Task: estimate the r2SCAN+rVV10 result for PdGeAs2 (Cc).
Answer: volume 19.1 Å³/atom

Q: What does r2SCAN give for NiPd (P4/nmm)?
A: The energy of formation is 0.01 eV/atom.

Q: What does HSE06 fit to orders give for LaMoO3 (Pnma) (transition: Néel)?
A: The mean-field Néel temperature by the fit to orders in HSE06 is 557 K, the Curie-Weiss temperature by the fit to orders in HSE06 is -580 K, the magnon bandwidth by the fit to orders in HSE06 is 96 meV and the magnon speed by the fit to orders in HSE06 is 36.7 km/s.

Task: estimate the r2SCAN+rVV10 result for Sn2SiO4 (P2).
Answer: volume 17.0 Å³/atom

Q: What does r2SCAN give for Fe3CuAl4 (I4/mmm)?
A: The shear modulus is 73 GPa and the Young's modulus is 184 GPa.

Q: What does r2SCAN give for Li2Zr2IrPtAlSn(01-12) surface (R3m) (remark: may be polar)?
A: The surface energy is 1.64 J/m2.

Task: estimate the r2SCAN result for MgAl2O4 (Pmn21).
Answer: bulk modulus 99 GPa
In the lab, MgAl2O4 (spinel, Fd-3m) shows a bulk modulus of 196 GPa (from single-crystal elastic constants).

Task: estimate the r2SCAN result for LaYMgO4 (P21/c).
Answer: density 5.56 g/cm³, energy above competing phases 60 meV/atom and cohesive energy 6.51 eV/atom

Task: estimate the r2SCAN+D4 result for TeS4O14 (P21/c).
Answer: density 3.14 g/cm³ and energy above competing phases -13 meV/atom

Q: What does r2SCAN give for LaNiO3 (R-3c)?
A: The largest atomic moment is 0.98 μB, the magnetisation is 0.21 T, the size of the spin polarisation at Fermi level is 100 % and the lead of parallel spins over the best other order is 13 meV per magnetic atom.

Task: estimate the r2SCAN+rVV10 result for AgAuCF6 (P-1).
Answer: density 6.03 g/cm³, energy above competing phases 45 meV/atom, cohesive energy 3.77 eV/atom and states at Fermi level 0.03 per eV per atom

Task: estimate the r2SCAN+rVV10 result for TiVMoSe5 (P-1).
Answer: density 6.04 g/cm³, energy above competing phases 41 meV/atom, cohesive energy 4.68 eV/atom and states at Fermi level 0.23 per eV per atom

Task: estimate the r2SCAN result for Mg3TaO5 (P21/m).
Answer: volume 10.3 Å³/atom

Q: What does vdW-DF-cx give for NbCo2 (Immm)?
A: The largest atomic moment is 0.91 μB, the magnetisation is 0.49 T, the size of the spin polarisation at Fermi level is 41 % and the lead of parallel spins over the best other order is 30 meV per magnetic atom.

Q: What does r2SCAN give for Na2FeAlMo2O10 (P-6m2)?
A: The energy of formation is -2.21 eV/atom.

Q: What does PBEsol give for Nb2V10Au3Hg(411) surface (Pmmm)?
A: The surface energy is 2.37 J/m2.

Task: estimate the r2SCAN result for Zr3Cd2B4(0001) surface (R-3m).
Answer: work function 4.38 eV

Task: estimate the r2SCAN result for MgHfAl (P-6).
Answer: energy of formation -0.27 eV/atom

Q: What does r2SCAN give for ZrB3 (P-6m2)?
A: The energy of formation is -0.72 eV/atom.

Q: What does r2SCAN give for Ce2MnSe4 (Pc)?
A: The calculated least direct gap is 0.81 eV.

Q: What does an optimally tuned hybrid with spin-orbit coupling give for Rb3Y2(AsO4)3 (C2/c)?
A: The calculated band gap is 7.52 eV.

Q: What does r2SCAN+rVV10 give for La2ZnNiS6 (P-1)?
A: The density is 4.87 g/cm³, the energy above competing phases is 88 meV/atom and the cohesive energy is 4.87 eV/atom.

Q: What does r2SCAN+rVV10 give for NaZnBi (F-43m)?
A: The bulk modulus is 40 GPa.

Task: estimate the r2SCAN result for MnFeGa2 (I4/mmm).
Answer: largest atomic moment 3.43 μB, magnetisation 0.00 T, size of the spin polarisation at Fermi level 0.00 % and lead of parallel spins over the best other order -38 meV per magnetic atom

Q: What does r2SCAN give for CuSc3O6 (P-31m)?
A: The density is 4.03 g/cm³, the energy above competing phases is 173 meV/atom and the cohesive energy is 6.18 eV/atom.

Q: What does r2SCAN+U give for MoF3(100) surface (Pm-3m)?
A: The ionization energy is 6.94 eV.

Task: estimate the HSE06 result for NbO(PO4) (P41212).
Answer: calculated least direct gap 4.17 eV

Task: estimate the r2SCAN result for Gd7Ni4Sb7 (R3).
Answer: density 8.14 g/cm³, energy above competing phases 11 meV/atom, cohesive energy 4.66 eV/atom and states at Fermi level 0.12 per eV per atom

Q: What does r2SCAN give for NbVCr2Al2 (P-3m1) (remark: the magnetic order is undecided)?
A: The net moment is 0.16 μB/atom.

Task: estimate the r2SCAN+rVV10 result for AuZn2Bi (Cm).
Answer: density 11.06 g/cm³, energy above competing phases 20 meV/atom, cohesive energy 2.56 eV/atom and states at Fermi level 0.23 per eV per atom

Task: estimate the DD-RSH-CAM with spin-orbit coupling result for GeO2 (Fd-3m).
Answer: calculated band gap 6.79 eV
Experimentally, GeO2 (rutile, P42/mnm) has a band gap of 4.6 eV (single crystal, spectroscopic ellipsometry).

Q: What does r2SCAN give for Zr2Co2In(211) surface (P4/mbm)?
A: The surface energy is 1.88 J/m2.